Simulation summary

## LiAuS in Cmcm
DFT-PBEsol results
remark: without LO-TO splitting
ω_max(Γ): 385 cm⁻¹

## Ga2AlBN4 in P3m1
DFT-HSE06 results
remark: without LO-TO splitting
ω_max(Γ): 1135 cm⁻¹

## 1T-HfS2 in P-3m1, +1.5% biaxial strain in the (0001) plane
rev-vdW-DF2 results
remark: without LO-TO splitting
ω_max(Γ): 318 cm⁻¹
experimental value: unstrained HfS2 (1T, P-3m1): highest zone-centre phonon = 337.4 cm⁻¹ (single crystal, 300 K, Raman scattering)

## Cu2InScSe3S in P1
DFT-PBEsol results
remark: without LO-TO splitting
ω_max(Γ): 346 cm⁻¹

## Lu2N in R-3m, lattice fixed to that of Sc2N
DFT-r2SCAN results
remark: without LO-TO splitting
ω_max(Γ): 491 cm⁻¹

## MgIn2SiN4 in I-42m
r²SCAN+D3(BJ)-ATM results
remark: without LO-TO splitting
ω_max(Γ): 782 cm⁻¹

## Nb3WO8 in Pm-3m, +2.4% uniaxial strain along [111]
SevenNet-l3i5 (machine-learned potential) results
remark: without LO-TO splitting
ω_max(Γ): 563 cm⁻¹

## ThSiSe in I4/mmm, +4.5% [110]/[001] shear strain
DFT-PBEsol results
remark: without LO-TO splitting
ω_max(Γ): 308 cm⁻¹

## CuHf2As3 in P-4m2, lattice fixed to that of CuHf2Sb3
DFT-r2SCAN results
remark: without LO-TO splitting
ω_max(Γ): 148 cm⁻¹

## SnGe in P3m1, at 3 GPa
DFT (LDA) results
remark: without LO-TO splitting
ω_max(Γ): 253 cm⁻¹

## La2ScAu in P4mm
DFT-HSE06 results
remark: doubtful: it relaxed to a cell whose proportions differ from the given one's by over 8%; without LO-TO splitting
ω_max(Γ): 178 cm⁻¹

## SrZrPd2 in P4/mmm, -0.5% isotropic strain within the (001) plane
DFT-HSE06 results
remark: without LO-TO splitting
ω_max(Γ): 176 cm⁻¹

## Ge5SSe2Te2 in R3m, +1% biaxial strain in the (0001) plane
DFT-r2SCAN results
remark: without LO-TO splitting
ω_max(Γ): 237 cm⁻¹

## Pb5S2Se2Te in R3m, +2% strain applied along the [0001] axis
MACE-MPA-0 (machine-learned potential) results
remark: without LO-TO splitting
ω_max(Γ): 236 cm⁻¹

## SbS2 in C2/m, +0.5% isotropic strain within the (001) plane
PET-MAD-S 1.6+D3(BJ) (machine-learned potential) results
remark: without LO-TO splitting
ω_max(Γ): 491 cm⁻¹

## Ga2B2N3Sb in R3m
MACE-MPA-0 (machine-learned potential) results
remark: without LO-TO splitting
ω_max(Γ): 1019 cm⁻¹